crystal & symmetry & functional & volume [Å³/atom] & observed \\
\hline
TlPuSe$_{2}$ & R-3m & r2SCAN+rVV10 & 30 & - \\
Zr$_{4}$PtAu$_{3}$ & Cm & r2SCAN & 20 & - \\
Ca$_{2}$Mg$_{17}$ & R-3m & r2SCAN & 25 & - \\
PbLa$_{4}$Se$_{3}$ & I4/mmm & r2SCAN+rVV10 & 30 & - \\
Sr$_{3}$MgSi$_{2}$O$_{8}$ & P-3m1 & r2SCAN & 13 & Sr3MgSi2O8 (P21/c): volume = 12.78 Å³/atom (diffraction) \\
Sc3AgN & Pm-3m, #221 & r2SCAN & 17 & - \\
La$_{3}$Pd$_{3}$In$_{2}$Sn & Amm2 & r2SCAN & 24 & - \\
TiNi4Ge & C2/m & r2SCAN & 12 & - \\